WC predicts that MnP-type palladium monosilicide (No. 62) has a computed E_g of 0.00 eV. In experiments on it, the band gap is 0 eV (B31, a metal, no gap). GGA-PBEsol gives HfTi₂N₃ (No. 164) (on the lattice of HfZr2N3) a density of states within about 0.2 eV of the Fermi energy of 0.445 states/eV per atom, an unscreened plasma energy averaged over polarisation directions of 5.696 eV, an intraband plasma energy for polarisation parallel to the basal plane of 5.929 eV, an intraband plasma energy for polarisation parallel to the c axis of 5.200 eV, a direction-averaged resistivity scaling figure of merit (ρ_0λ) of 9.143 10⁻¹⁶ Ω m² and a (ρλ)_ab of 8.193 10⁻¹⁶ Ω m². PET-MAD-S 1.6 (machine-learned potential) predicts that RuIrAgCu (No. 156) has a wavenumber of the lowest-lying optical phonon at the Brillouin zone centre (negative if imaginary) of 57.61 cm⁻¹. PET-OMAD-S (machine-learned potential) predicts that InAl₂N₂Sb (No. 119) has a K_0 of 104 GPa. GGA-PBEsol gives C54 TiSi2 (Fddd) (-1.5% uniaxial strain along [010]) a length of lattice vector a of 4.768 Å, a b-axis lattice constant of 8.059 Å, a unit-cell parameter c of 8.501 Å, a theoretical density of 4.231 g/cm^3, a mean distance to the closest neighbouring atom of 2.522 Å and a minimum first-shell distance around Ti of 2.534 Å. In the lab, TiSi2 (Fddd) shows a = 4.8, b = 8.27, c = 8.55 Å (quoted from Rosenkranz and Frommeyer, on the paper's own axes). In the lab, unstrained TiSi2 (orthorhombic, Fddd) shows a density of 4.13 g/cm³ (X-ray density). GGA-PBEsol predicts that molybdenum phosphide (No. 187) (at 2 GPa) has a length of lattice vector a of 3.196 Å, a unit-cell parameter c of 3.168 Å, a theoretical density of 7.522 g/cm^3, a mean distance to the closest neighbouring atom of 2.432 Å, a minimum first-shell distance around Mo of 2.432 Å and a largest Mo–ligand distance in the first coordination shell of 2.432 Å. Measurements on MoP (P-6m2) at ambient pressure find a = 3.223, c = 3.191 Å (diffraction) and a density of 7.34 g/cm³. r2SCAN0 predicts that BaScGeH (No. 187) (remark: doubtful) has a computed minimum direct band gap of 1.533 eV. PBEsol0 predicts that GaBAs₂ (No. 115) (+2% biaxial strain in the (001) plane) has a computed minimum direct band gap of 1.922 eV. GGA-PBE gives rock-salt ScAs (Fm-3m) (-2.4% biaxial strain in the (001) plane) a ρλ figure of merit for c-axis transport of 37.14 10⁻¹⁶ Ω m². vdW-DF-cx predicts that rock-salt TiC (Fm-3m) (+3.38% shear strain between [110] and [001]) has a density of states within about 0.2 eV of the Fermi energy of 0.151 states/eV per atom, an average Fermi velocity of 5.402 10⁵ m/s, an unscreened plasma energy averaged over polarisation directions of 3.664 eV, a direction-averaged resistivity scaling figure of merit (ρ_0λ) of 22.91 10⁻¹⁶ Ω m², an E(ε) − E(0) of 6.012 meV/atom and a shear stress of 5.808 GPa. r²SCAN gives TiMoN₂ (No. 44) a formation energy from the elements of -1.23 eV per atom. r²SCAN predicts that cubic boron arsenide (at 10 GPa) has a computed minimum direct band gap of 3.526 eV. Experimentally, BAs (zinc blende, F-43m) at ambient pressure has a smallest direct gap of 4.12 eV (300 K, spectroscopic ellipsometry). GGA-PBEsol gives rock salt magnesium selenide (No. 225) (at 4.5 GPa) a length of lattice vector a of 5.340 Å, a theoretical density of 4.505 g/cm^3, a mean distance to the closest neighbouring atom of 2.670 Å, a minimum first-shell distance around Mg of 2.670 Å, a largest Mg–ligand distance in the first coordination shell of 2.670 Å and a relative volume change of -5.907 %. Experimentally, MgSe (rock salt, Fm-3m) at ambient pressure has a density of 4.21 g/cm³. Experimentally, MgSe (rock-salt, Fm-3m) at ambient pressure has a = 5.45 Å (298 K). r²SCAN predicts that wurtzite zinc sulfide (No. 186) (-2% uniaxial strain along [0001]) has an effective mass of electrons of 0.20 m_0. When unstrained ZnS (P63mc) is measured, the electron mass is 0.28 m_e (experimental value quoted from Madelung's 1992 compilation). GGA-PBEsol gives AlB₃N₄ (No. 186) a theoretical density of 3.438 g/cm^3, a mean distance to the closest neighbouring atom of 1.617 Å, a length of lattice vector a of 5.427 Å, a unit-cell parameter c of 4.373 Å, an average nearest-neighbor distance around Al (CN = 4) of 1.819 Å and an average nearest-neighbor distance around B (CN = 4) of 1.604 Å. SevenNet-0 (machine-learned potential) predicts that hexagonal tungsten carbide (+2% biaxial strain in the (0001) plane) has a volume per atom of 10.8 Å3/atom. Experimentally, unstrained WC (P-6m2) has a volume of 10.38 Å³/atom (diffraction). GGA-PBEsol predicts that rock salt magnesium sulfide (No. 225) has a theoretical density of 2.693 g/cm^3, a mean distance to the closest neighbouring atom of 2.590 Å, a length of lattice vector a of 5.180 Å and an average distance from the Mg site to its 6 nearest neighbors of 2.590 Å. Experimentally, it has a density of 2.66 g/cm³ (calculated from X-ray cell) and a = 5.19 Å (cF8). GGA-PBEsol gives cubic boron nitride (+3% biaxial strain in the (110) plane, other dimensions held) a computed minimum direct band gap of 7.993 eV. As measured, BN (hexagonal (layered), P63/mmc) has a smallest direct gap of 6.42 eV (film, 300 K, photocurrent excitation spectroscopy). PET-OMAD-S (machine-learned potential) gives ordered Ge₀.₅Si₀.₅C (No. 115) a volume per atom of 11.1 Å3/atom. PW91 predicts that CaAl2Si2-type BaCd₂As₂ (No. 164) has a volume per atom of 28.2 Å3/atom. LDA gives cubic barium chloride a volume per atom of 30.3 Å3/atom. When it is measured, the volume is 32.95 Å³/atom (diffraction). GGA-PBEsol gives Ir₃Si (No. 221) (on the lattice of Ni3Si) (remark: doubtful) an average Fermi velocity of 4.139 10⁵ m/s. r²SCAN gives rock salt cadmium telluride (No. 225) a density of states within about 0.2 eV of the Fermi energy of 0.335 states/eV per atom, an average Fermi velocity of 5.189 10⁵ m/s and a total energy per atom referenced to the zinc-blende (B3) structure of 169.6 meV/atom. GGA-PBEsol gives Ru₂Ge₃ (No. 139) a theoretical density of 9.758 g/cm^3, a mean distance to the closest neighbouring atom of 2.587 Å, a length of lattice vector a of 3.185 Å, a unit-cell parameter c of 14.09 Å and an average distance from the Ge site to its 14 nearest neighbors of 2.830 Å. Experiment gives Ru2Ge3 (orthorhombic, Pbcn) a density of 9.23 g/cm³. GGA-PBEsol predicts that lutetium nickel borocarbide (No. 139) (remark: without LO-TO splitting) has a maximum zone-center phonon frequency (no LO-TO splitting) of 1310 cm⁻¹. PET-OMAD-S (machine-learned potential) gives Ga₂YN₃ (No. 119) a C44 of 13.10 GPa, a ν_H of 0.399, a longitudinal sound speed in the polycrystalline material of 5.828 km s⁻¹, a v_t (polycrystal) of 2.390 km s⁻¹ and a Debye temperature derived from elastic moduli of 339.6 K. GGA-PBEsol predicts that gallium arsenide (at 1.5 GPa) has a computed minimum direct band gap of 0.580 eV. Measurements on GaAs (zincblende, F-43m) at ambient pressure find a band gap of 1.42 eV (297 K, earlier measurement quoted from literature). GGA-PBEsol predicts that HfZr2CN2 (P3m1) has a volume per atom of 12.0 Å3/atom. optB88-vdW predicts that CaMg₂Sb₂ (No. 164) (+0.5% biaxial strain in the (0001) plane) has a computed E_g of 0.81 eV. GGA-PBEsol predicts that NbTiMo₂ (No. 65) (on the lattice of NbWMo2) has a density of states within about 0.2 eV of the Fermi energy of 1.087 states/eV per atom, an average Fermi velocity of 3.882 10⁵ m/s, an unscreened plasma energy averaged over polarisation directions of 6.743 eV and a direction-averaged resistivity scaling figure of merit (ρ_0λ) of 6.163 10⁻¹⁶ Ω m². PET-OMAD-S (machine-learned potential) predicts that magnesium orthosilicate (No. 227) has a volume per atom of 9.4 Å3/atom. Measurements on it find a volume of 9.36 Å³/atom (diffraction). GGA-PBEsol gives wurtzite GeC (P63mc) (at 1.5 GPa) (remark: without LO-TO splitting) a maximum zone-center phonon frequency (no LO-TO splitting) of 771 cm⁻¹.